Calculated properties

LaOH [R-3m], Cl substituting for O, 1 in 8; DFT-LDA; calculated widest band gap in the vicinity of the Fermi level: 2.037 eV; calculated highest occupied to lowest unoccupied eigenvalue gap: 0.093 eV
c-Zr3N4 [I-43d], Sr substituting for Zr, 1 in 12; SG4; calculated widest band gap in the vicinity of the Fermi level: 0.863 eV; calculated highest occupied to lowest unoccupied eigenvalue gap: 0.000 eV; vs expt.: undoped Zr3N4 (cubic Th3P4 type, I-43d): band gap 1.6 eV (direct; spectroscopy combined with theory, soft X-ray spectroscopy)
MgCd7Te8 [I-42m], V substituting for Cd (site 3 of 3), 1 in 14; hybrid DFT (HSE06); calculated widest band gap in the vicinity of the Fermi level: 1.295 eV; calculated highest occupied to lowest unoccupied eigenvalue gap: 1.295 eV; total spin moment m$_{s}$ of the cell: 3 μB; largest atomic spin magnetic moment: 2.711 μB
rhombohedral Bi2Se3 [R-3m], Ir substituting for Bi, 1 in 14; mBEEF; calculated widest band gap in the vicinity of the Fermi level: 0.535 eV; calculated highest occupied to lowest unoccupied eigenvalue gap: 0.535 eV; vs expt.: undoped Bi2Se3 (tetradymite, R-3m): band gap 0.27 eV (298 K)
MgO [Ibam], neutral H interstitial, 48-atom cell; DFT-LDA; calculated widest band gap in the vicinity of the Fermi level: 2.781 eV; calculated highest occupied to lowest unoccupied eigenvalue gap: 0.000 eV; vs expt.: undoped MgO (Fm-3m): band gap 7.8 eV (direct)
Ga$_{3}$Al$_{5}$PAs$_{7}$ [#6]; OFR2; calculated widest band gap in the vicinity of the Fermi level: 1.479 eV; calculated highest occupied to lowest unoccupied eigenvalue gap: 1.479 eV
scheelite scandium vanadate, Ru$_{Sc}$, 1 in 10; DFT (r2SCAN); calculated widest band gap in the vicinity of the Fermi level: 0.694 eV; calculated highest occupied to lowest unoccupied eigenvalue gap: 0.694 eV; vs expt.: undoped ScVO4 (I41/amd): optical gap 3.49 eV (77 K, lowest band of the luminescence excitation spectrum)
Sc$_{3}$PdAg$_{3}$O$_{8}$ [#12], Sc$_{Ag}^{×}$ (site 2 of 2), 30-atom cell; r2SCAN+D3(BJ); calculated widest band gap in the vicinity of the Fermi level: 0.425 eV; calculated highest occupied to lowest unoccupied eigenvalue gap: 0.000 eV